## rhombohedral MnBi2Se2Te2 (R-3m)
MACE-MPA-0+D3(BJ) (machine-learned potential) results
mean atomic volume: 27.9 Å^3/atom

## alpha-PbO2-type germanium(IV) oxide(010) surface, 8.1 Å thick layer
WC results
calculated electronic band gap: 1.14 eV
experiment: bulk GeO2 (rutile, P42/mnm): band gap 4.68 eV (10 K, optical absorption)

## cubic ordered Al0.25Ga0.75P (P-43m), neutral phosphorus-site vacancy (V_P), supercell size: 32 atoms, reference: pure elements
DFT-PBEsol results
E_form: 3.67 eV

## Nb3S3Te2Se, 2D form
DFT-PBEsol results
remark: doubtful: the average over energy may be far from the value at the Fermi level itself, and can even change the other way
DOS near E_F (about ±0.4 eV): 0.742 states/eV per atom